First-principles data

InGa₂Al₂Sb₅ [R3m] by GGA-PBE → V/N 31.4 A^3/atom
La₂Mn₂O₃Se₂ [I4/mmm], under uniaxial strain of -3% in the [100] direction, other dimensions fixed by GGA-PBEsol → largest on-site spin moment 3.510 μ_B, strain-induced change in total energy 8.815 meV atom⁻¹, tension-positive uniaxial stress -5.507 GPa; vs observed: unstrained La2Mn2O3Se2 (I4/mmm): ordered moment = 4.15 μB (for Mn, at 6 K, by neutron powder diffraction)
H12CuPbN2O6 [P-1] by r²SCAN → me* 0.67 m₀
BaSrV₂O₆ [P-6m2] by GGA-PBEsol → largest on-site spin moment 0.217 μ_B
ordered Ge₀.₅Si₁.₅C₃ [Cm] by MACE-MPA-0 (machine-learned potential) (remark: doubtful: this method may have relaxed the cell to another structure than the given one) → Hill-averaged shear modulus GH 70.18 GPa, E_Hill 182.2 GPa
Mg₂ZnO₃ [P-3m1], +1.5% equibiaxial strain in (0001) by PET-OMat-S (machine-learned potential) → V/N 10.1 A^3/atom
ordered Hf₀.₂₅Ti₀.₇₅O₂ [Cmmm], -1% equibiaxial strain in (001) by DFT-LDA → V/N 10.5 A^3/atom
kagome LuMn6Sn6 [P6/mmm] by GGA-PBE → N(E) within ~0.4 eV of EF 0.571 states/eV per atom, spin polarization ratio near the Fermi energy -17.12 %, largest on-site spin moment 2.330 μ_B; vs observed: ordered moment = 2.15 μB (for Mn, roughly, at 2 K, by neutron diffraction)